hybrid DFT (HSE06) predicts that AgCuZnGeTe₄ (space group I4̄, no. 82) has a minimum direct CB1–CB2 splitting near the CBM (HSE06, up to 5 eV) of 1.54 eV.

DFT (r2SCAN) predicts that AlGeO₃ (space group P3̄1m, no. 162) (remark: without LO-TO splitting) has a highest phonon wavenumber at q = 0 (without LO–TO splitting) of 815 cm⁻¹.

r2SCAN, for the best-conducting or the mean polarisation predicts that CdSbAs (space group R3m, no. 160) has a first plasmon energy Ep (best-conducting or mean polarisation) of 13.87 eV.

hybrid DFT (HSE06) predicts that LiAlTe2 (space group I-42d) has a computed minimum direct energy gap of 3.12 eV, a volumetric mass density of 4.00 g cm⁻³ and an energy above the convex hull of competing phases of -54 meV atom⁻¹.

evGW0 from r2SCAN gives Ca₂CdAs₂ (space group Cmc2₁, no. 36) an Eg^dir (evGW₀) of 1.88 eV. In the lab, it shows a band gap of 1.0 eV (UV/vis absorption).

DFT (r2SCAN) predicts that Sc₂Zr₂O₇ (space group Fd3̄m, no. 227) has a net magnetic moment μ of 0.00 μ_B/atom.

DFT (r2SCAN) gives ZnNi₂O₄ (space group I4₁/a, no. 88) an E_form of -1.28 eV atom⁻¹.

r2SCAN+U with independent particles and r2SCAN+U's gap predicts that Sr₂Cu(PO₄)₂ (space group C2/m, no. 12) has an ion-clamped dielectric constant within the independent-particle approximation (IPA) of 2.94, an α(589 nm) of 0.00 per μm and a photovoltaic efficiency limit for an absorber thickness of 30 nm of 2.29 %.

hybrid DFT (HSE06) gives Sc7Ru2Te2 (space group Imm2) (remark: the magnetic order is undecided) a net magnetic moment μ of 0.14 μ_B/atom.

Boltzmann equation in the hybrid HSE06 gives B-type Y₂O₃ a proportion of lattice thermal conductivity due to interband phonon tunnelling at 300 K (Boltzmann transport, HSE06) of 13.28 %, a lattice thermal conductivity anisotropy ratio κ_max/κ_min at 300 K (BTE, HSE06) of 1.34, a lowest principal lattice thermal conductivity κ_lat at T = 300 K with the HSE06 hybrid functional of 3.93 W/m-K, an average fractional linewidth Γ/ω at T = 300 K from the HSE06 phonon BTE of 3.70 % and a HSE06-BTE ⟨κl⟩ at 300 K of 4.52 W/m-K. In the lab, Y2O3 (cubic, Ia-3) shows a thermal conductivity of 14 W/(m K) (polycrystal, 300 K).

r2SCAN+rVV10 predicts that the (01-12) surface of SnH6S2Cl6 (space group P321) (remark: perhaps lowered by a distortion) has a surface energy of 0.11 J m⁻².

r2SCAN0 predicts that Ca(BrO3)2·H2O (space group P21/c) has a mean atomic volume of 12.7 Å³/atom.

DFT (r2SCAN) gives BaCdPF (space group P4/nmm, no. 129) a mean atomic volume of 22.5 Å³/atom.

r2SCAN, with independent particles gives Ti₂Nb₃Mo₄ (space group P3̄m1, no. 164) an extinction coefficient κ of the film at a wavelength of 193 nm of 2.93, a thin-film refractive index (n) at λ = 193 nm of 0.89 and an absorber thickness for OD = 3 at λ = 193 nm of 38 nm.

DFT (r2SCAN) predicts that Ti₃Mo₂Si₃ (space group Amm2, no. 38) has an avg. imaginary dielectric constant from band-to-band transitions (800–2500 nm) of 43.4, a spectrally averaged (700–1350 nm) volume-normalised absorption of a small nanosphere in water of 4.42 μm² per μm³ and a spectrally averaged (400–700 nm) volume-normalised absorption of a small nanosphere in water of 13.1 μm² per μm³.

Ziman's formula (on r2SCAN's electron-phonon coupling, with PBEsol's spin-orbit correction) predicts that HfTi₂C₃ (space group P3̄m1, no. 164) (spin-orbit: if heavy) has a r2SCAN phonon-limited temperature coefficient of resistivity α at 300 K with any correction for spin-orbit coupling of 0.529 % per K.